DFT results

At the rev-vdW-DF2 level, CuV₂S₆ in C2/m, no. 12 shows a volume of 17.8 Å³ per atom.

At the rVV10 level, C₁₀H₁₀Cl₄N₂Pt in C2/m, no. 12 (at p = 1.5 GPa) (remark: without LO-TO splitting) shows a highest zone-center phonon of 3164 cm⁻¹.

At the GGA-PBEsol level, Li6H2ClF3 in Cm shows a shear modulus (Hill average) of 22.83 GPa, a Young's modulus (Hill average) of 57.95 GPa, a Poisson's ratio (Hill average) of 0.269, a longitudinal speed of sound in a polycrystal of 6.115 km/s and a transverse speed of sound in a polycrystal of 3.438 km/s.

At the r²SCAN level, Al₂B₆N₅P₃ in P3m1, no. 156 (+2% strain applied along the [1-100] axis) shows an onset of strong absorption (10 per μm) of 3.676 eV, a reflectance at 589 nm of 21.51 %, a refractive index at 589 nm of 2.730, an extinction coefficient at 589 nm of 0.026, a refractive index at 193 nm of 3.092 and an extinction coefficient at 193 nm of 1.436.

At the GGA-PBEsol level, hcp Hf (remark: doubtful) shows a mean Fermi velocity of 3.507 10⁵ m/s.

At the HSE level, YB₆ in Pm-3m, no. 221 (+1% strain applied along the [111] axis) shows a density of states within about 0.2 eV of the Fermi level of 0.105 states/eV per atom.

Experiment gives TaS2 (Fmm2) at ambient pressure a volume of 35.06 Å³/atom (diffraction). At the rev-vdW-DF2 level, TaS₂ in R-3m, no. 166 (at p = 1.5 GPa) shows a volume of 18.7 Å³ per atom.

At the revPBE0 level, BaAg₂SiO₃Se in Cmm2, no. 35 (+1% equibiaxial strain in (100)) shows a calculated band gap of 2.02 eV.

At the GGA-PBEsol level, PtAg₃ in I4/mmm, no. 139 (remark: without LO-TO splitting) shows a highest zone-center phonon of 190 cm⁻¹.

According to PET-OMAD-S (machine-learned potential), Ba₃SSe₂ in Immm, no. 71 ([001], [100] shear strain component = +4.5%) has an energy relative to the unstrained cell of 8.425 meV/atom and a shear stress of 1.776 GPa.

According to r²SCAN, AgC₂N₃ in Cmcm, no. 63 (+1% strain applied along the [001] axis) (remark: doubtful) has a lattice constant a of 3.523 Å and a lattice constant c of 16.26 Å.

At the GGA-PBEsol level, FeMn₂Ni in P2/m, no. 10 (in the unit cell of FePd₂Ni) shows a mean distance to the nearest neighbour of 2.604 Å and a mean distance from the Mn site to its 12 nearest neighbours of 2.639 Å.

According to LDA, La₂Cu₂O₅ in Pbam, no. 55 has a density of states within about 0.4 eV of the Fermi level of 0.244 states/eV per atom.

At the GGA-PBEsol level, CrCo2Ge in P4/mmm (at 6 GPa) shows a magnetic moment of 1.00 μB per atom.

At the GGA-PBEsol level, MgZr₂Pt₉ in P4/mmm, no. 123 (in the unit cell of MgTi₂Pt₉) shows a density of states within about 0.4 eV of the Fermi level of 0.477 states/eV per atom.

According to HSE, Ca2MgO3 in Immm has a volume of 12.4 Å³ per atom.